{"formula": "V3WSi8", "sg": "Immm", "xc": "DFT (PBE)", "mass density [g/cc]": 5.945, "average nearest-neighbor distance [Å]": 2.556, "cell parameter a [Å]": 4.477, "unit cell dimension b [Å]": 7.825, "unit-cell edge length c [Å]": 8.951, "average nearest-neighbor distance at the 10-coordinate V site [Å]": 2.584}
{"formula": "filled skutterudite EuRu4P12", "xc": "DFT-LDA", "mass density [g/cc]": 6.085, "average nearest-neighbor distance [Å]": 2.330, "cell parameter a [Å]": 7.971, "average nearest-neighbor distance at the 20-coordinate Eu site [Å]": 3.226, "observed": "a = 8.041 Å (X-ray diffraction)"}
{"formula": "FeCo2Pd", "sg": "P4mm", "xc": "DFT (PBE)", "mass density [g/cc]": 9.401, "average nearest-neighbor distance [Å]": 2.503, "cell parameter a [Å]": 2.636, "unit-cell edge length c [Å]": 7.120, "average nearest-neighbor distance at the 13-coordinate Fe site [Å]": 2.667}
{"formula": "trirutile-type MgBi2O6", "xc": "DFT (PBEsol)", "mass density [g/cc]": 7.735, "average nearest-neighbor distance [Å]": 2.088, "cell parameter a [Å]": 4.852, "unit-cell edge length c [Å]": 9.816, "average nearest-neighbor distance at the 6-coordinate Bi site [Å]": 2.118, "observed": "a = 4.826, c = 9.719 Å (trirutile, X-ray diffraction)"}
{"formula": "BaAl2ZrO6", "sg": "P21/m", "xc": "DFT (PBEsol)", "mass density [g/cc]": 4.534, "average nearest-neighbor distance [Å]": 1.871, "cell parameter a [Å]": 5.309, "unit cell dimension b [Å]": 9.687, "unit-cell edge length c [Å]": 5.391, "interaxial angle β in the conventional cell [deg]": 90.40}
{"formula": "TiWCu2", "sg": "Pmm2", "xc": "DFT (PBE)", "mass density [g/cc]": 10.42, "average nearest-neighbor distance [Å]": 2.667, "cell parameter a [Å]": 2.681, "unit cell dimension b [Å]": 4.562, "unit-cell edge length c [Å]": 4.674, "average nearest-neighbor distance at the 12-coordinate W site [Å]": 2.720}
{"formula": "Sc3InO6", "sg": "Pc", "xc": "DFT (PBEsol)", "mass density [g/cc]": 4.995, "average nearest-neighbor distance [Å]": 2.075, "cell parameter a [Å]": 5.364, "unit cell dimension b [Å]": 5.499, "unit-cell edge length c [Å]": 9.444, "interaxial angle β in the conventional cell [deg]": 124.4}
{"formula": "delafossite AgCrO2", "xc": "DFT (PBEsol)", "mass density [g/cc]": 6.528, "average nearest-neighbor distance [Å]": 2.151, "cell parameter a [Å]": 2.846, "unit-cell edge length c [Å]": 20.87, "average nearest-neighbor distance at the 6-coordinate Ag site [Å]": 2.846, "observed": "density = 6850 kg/m³, a = 2.984, c = 18.511 Å"}
{"formula": "LiBiO3", "sg": "R-3c", "xc": "DFT (PBE)", "mass density [g/cc]": 7.052, "average nearest-neighbor distance [Å]": 1.969, "cell parameter a [Å]": 5.456, "unit-cell edge length c [Å]": 14.46, "average nearest-neighbor distance at the 6-coordinate Bi site [Å]": 2.139}
{"formula": "Y2Ni3AsCl", "sg": "R3m", "xc": "DFT (PBE)", "mass density [g/cc]": 6.125, "average nearest-neighbor distance [Å]": 2.469, "cell parameter a [Å]": 5.445, "unit-cell edge length c [Å]": 14.71, "average nearest-neighbor distance at the 3-coordinate As site [Å]": 2.333}
{"formula": "BiVO4", "sg": "Cmmm", "xc": "DFT (PBE)", "mass density [g/cc]": 6.824, "average nearest-neighbor distance [Å]": 1.961, "cell parameter a [Å]": 7.040, "unit cell dimension b [Å]": 7.133, "unit-cell edge length c [Å]": 3.139, "average nearest-neighbor distance at the 6-coordinate V site [Å]": 1.935, "observed": "BiVO4 (pucherite, Pbcn): density = 6.57 g/cm³"}
{"formula": "AgAuSn8", "sg": "C222", "xc": "DFT (PBEsol)", "mass density [g/cc]": 8.355, "average nearest-neighbor distance [Å]": 2.861, "average nearest-neighbor distance at the 8-coordinate Ag site [Å]": 2.881}